Simulation summary

| Compound | Symmetry | Case | Theory | Volume [Å³/atom] | experiment |
|---|---|---|---|---|---|
| Ga4Al2P3Bi3 | P-4m2, No. 115 | - | LDA | 24.7 | - |
| Au3Pd | P-6m2, No. 187 | - | EAM (force field) | 16.5 | - |
| SbIn2As3 | P-6m2, No. 187 | - | PET-OMAD-S (machine-learned potential) | 23.4 | - |
| 6R-CaSi2 | R-3m, No. 166 | initial structure: R-3m, variant 2 | PET-MAD-S 1.6 (machine-learned potential) | 21.9 | CaSi2 (P-3m1): volume 22.25 Å³/atom (diffraction) |
| Ca2TiRuO6 | Pmm2 | - | LDA | 11.2 | - |
| MnIrCoNi5 | Pmmm | - | PBEsol | 11.2 | - |
| AlNi | C2/m, No. 12 | -2% isotropic strain within the (010) plane | PET-MAD-S 1.6 (machine-learned potential) | 12.0 | unstrained AlNi (Pm-3m): volume 11.96 Å³/atom (diffraction) |
| diamond-cubic Ge | Fd-3m | - | MACE-MPA-0 (machine-learned potential) | 23.4 | volume 22.63 Å³/atom (diffraction) |
| hcp Fe | - | - | MEAM (force field) | 11.8 | Fe (Im-3m): volume 11.73 Å³/atom (diffraction) |
| SnSiO4 | P21 | -0.5% biaxial strain in the (010) plane | PET-MAD-S 1.6 (machine-learned potential) | 14.4 | - |
| MgGeTe3 | Pm | - | rev-vdW-DF2 | 30.0 | - |
| Ga4PAs3 | Pmm2, No. 25 | - | PBEsol | 22.0 | - |
| Hg2STe | P-4m2 | +0.5% uniaxial strain along [001] | LDA | 29.1 | - |
| NbTa2CN2 | Cm, No. 8 | - | PET-OMat-S (machine-learned potential) | 11.8 | - |
| Ge3Si11 | Imm2, No. 44 | at 6 gigapascals | SevenNet-l3i5 (machine-learned potential) | 19.8 | - |
| Al2InYO6 | Cm, No. 8 | - | MACE-MPA-0+D3(BJ) (machine-learned potential) | 12.5 | - |
| pyrochlore Ta2Cd2O7 | - | +4.5% isotropic strain within the (110) plane | SevenNet-l3i5 (machine-learned potential) | 14.0 | unstrained Ta2Cd2O7 (Fd-3m): volume 12.71 Å³/atom (diffraction) |
| ScNbSn4 | F222 | +3% biaxial strain in the (010) plane | PET-OMat-S (machine-learned potential) | 23.4 | - |
| Al3Ga5Se8 | P3m1, No. 156 | - | LDA | 23.6 | - |
| CaBaF4 | P4/mmm, No. 123 | - | MACE-MPA-0 (machine-learned potential) | 17.3 | - |
| Re2S3Se | P3m1 | - | PBE+D3(BJ) | 17.4 | - |
| LaScAl2O6 | P-3m1 | - | PBEsol | 11.8 | - |
| PdRuNi2Ge2Si2 | Pm | at 5 GPa | PET-OMat-S (machine-learned potential) | 13.5 | - |
| Re2MoO9 | P4/mmm | -1% uniaxial strain along [110] | MACE-MPA-0 (machine-learned potential) | 13.8 | - |